[DFT (PBEsol)] CdLiRbO2 [P3m1, trigonal]: electron effective mass = 0.27 m_e
[DFT (PBEsol)] Ni3Rh5Ir [P31m, trigonal]: net magnetic moment μ = 0.17 μB/atom
[r2SCAN meta-GGA] InAl2GaAs2Sb2 [Pm], -0.75% biaxial strain in the (010) plane: lowest Γ-point phonon frequency excluding acoustic modes (imaginary reported as negative) = 43.13 cm⁻¹
[SCAN] Al2InB2N5 [Imm2, orthorhombic] (remark: doubtful): hole effective mass (harmonic mean over directions) = 0.769 m_e
[CAM-B3LYP] FeLaF6 [Fm-3m, cubic], (110) plane strained biaxially by +0.8%: lowest Γ-point phonon frequency excluding acoustic modes (imaginary reported as negative) = 25.52 cm⁻¹
[DFT (PBEsol)] Zn2LaBaSi2 [P-3m1, trigonal]: near-Fermi-level density of states (DOS, window half-width ≈ 0.2 eV) = 0.629 states/eV per atom, G_VRH = 43.64 GPa, VRH-averaged elastic modulus E = 106.6 GPa, single-crystal elastic constant C11 = 139.2 GPa, single-crystal elastic constant C12 = 31.55 GPa, single-crystal elastic constant C13 = 35.62 GPa
[r2SCAN meta-GGA] Cu4ZnZr [F-43m, cubic]: average volume per atom = 13.6 Å³/atom
[DFT-LDA] K2ZnO2 [I4/mmm]: average volume per atom = 18.0 Å³/atom
[HSE06 hybrid DFT] Ba2CN2F2 [P-3m1, trigonal]: calculated electronic band gap = 4.67 eV
[r2SCAN meta-GGA] K2MgH3F [Immm], +2% biaxial strain in the (001) plane: average volume per atom = 15.9 Å³/atom
[DFT (PBEsol)] Mo5Ta [P2/m, monoclinic], -2% strain applied along the [100] axis (remark: doubtful: it relaxed to a cell whose proportions differ from the given one's by over 8%): average volume per atom = 15.5 Å³/atom
[DFT (PBEsol)] Sn2In [Fmmm, orthorhombic]: lowest Γ-point phonon frequency excluding acoustic modes (imaginary reported as negative) = 58.02 cm⁻¹
[r2SCAN meta-GGA] ordered Zr0.25Ti0.75Au [P4mm, tetragonal]: near-Fermi-level density of states (DOS, window half-width ≈ 0.2 eV) = 0.513 states/eV per atom
[PBEsol+DMFT] Ru2MoSi [P4/mmm, tetragonal]: maximum PM-phase persistent d-shell moment = 0.100 μ_B, largest unscreened (instantaneous) d-shell local moment = 1.777 μ_B, quasiparticle mass enhancement = 1.134
[vdW-DF3-opt1] Sb2SeTe2 [C2/m, monoclinic]: average volume per atom = 30.3 Å³/atom; vs observed: Sb2SeTe2 (R-3m): volume 30.32 Å³/atom (302 K, diffraction)
[rVV10] La2H2ClI3 [P3m1]: single-crystal elastic constant C13 = 10.93 GPa, single-crystal elastic constant C33 = 32.25 GPa, single-crystal elastic constant C44 = 8.44 GPa, polycrystalline Poisson's ratio ν (Hill average) = 0.255
[DFT (PBEsol)] Zr6N [P-31m, trigonal]: average volume per atom = 19.9 Å³/atom
[HSEsol] WP2 [C2/m, monoclinic]: calculated electronic band gap = 0.00 eV; vs observed: WP2 (Cmc21): band gap 0 eV (a metal, no gap)
[r2SCAN meta-GGA] HfZrTiN2 [R3m]: average volume per atom = 13.2 Å³/atom
[HSE06 hybrid DFT] Nb4Mo3Pt [Pmmm], +4.5% biaxial strain in the (001) plane, other dimensions held: near-Fermi-level density of states (DOS, window half-width ≈ 0.2 eV) = 0.508 states/eV per atom, strain energy per atom = 98.17 meV atom⁻¹, average of the two in-plane principal stresses (tension taken as positive) = 19.08 GPa
[HSE06 hybrid DFT] Sr2Ge4Sb3As [Cm, monoclinic], lattice fixed to that of Sr2Sn4Sb3As: calculated electronic band gap = 0.23 eV
[DFT (PBEsol)] MnPt2 [Immm] (remark: not the ground state): near-Fermi-level density of states (DOS, window half-width ≈ 0.2 eV) = 1.141 states/eV per atom, average band velocity magnitude at EF = 3.479 10⁵ m/s, spin polarisation of the electronic states near the Fermi level = 49.28 %, highest spin moment of any atom = 3.326 μ_B
[r2SCAN meta-GGA] AlPdRh2 [I4/mmm, tetragonal]: phonon resistivity ρph perpendicular to c at T = 300 K = 47.17 uOhm cm, c-axis resistivity due to electron-phonon scattering at 300 K = 61.05 uOhm cm, λep = 0.910, mean free path of electrons at 300 K = 2.278 nm
[DFT-LDA] SnIn2Te5 [P1, triclinic]: average volume per atom = 36.7 Å³/atom
[DFT (PBEsol)] Rh3Ti [P6_3/mmc, hexagonal]: average volume per atom = 13.8 Å³/atom; vs observed: Rh3Ti (Pm-3m): volume 13.96 Å³/atom (diffraction)
[DD-PBE0] In2GaNaBr6 [R-3, rhombohedral], lattice fixed to that of NaGaIn2Cl6: calculated lowest direct band-gap energy E_dir = 3.352 eV
[DFT (PBEsol)] TiTaW2 [F-43m]: single-crystal elastic constant C44 = 80.37 GPa, polycrystalline Poisson's ratio ν (Hill average) = 0.344, polycrystalline P-wave velocity = 4.744 km/s, aggregate shear-wave velocity VS = 2.315 km/s, Debye temperature from elastic constants = 307.0 K
[r2SCAN meta-GGA] SrLi2Br4 [C2/m, monoclinic]: electron effective mass = 0.38 m_e
[WC] CdBi2Te2Se2 [C2] (remark: doubtful: it includes the strain energy of another functional's geometry): formation enthalpy = -0.18 eV/atom
[r2SCAN+rVV10] La2NiGe3 [Pmm2]: average volume per atom = 22.0 Å³/atom
[HSE06 hybrid DFT] antifluorite Mg2Si, +1.2% strain applied along the [001] axis: lowest Γ-point phonon frequency excluding acoustic modes (imaginary reported as negative) = 252.8 cm⁻¹
[evGW@r2SCAN] Bi2Ag2SeSF4 [Amm2, orthorhombic]: calculated electronic band gap = 3.82 eV